Benchmark for K2AgAs3Se6 (P21/c)

Volume
- calculated, r²SCAN+rVV10: 27.83 Å³/atom
- experiment: 27.89 Å³/atom (diffraction)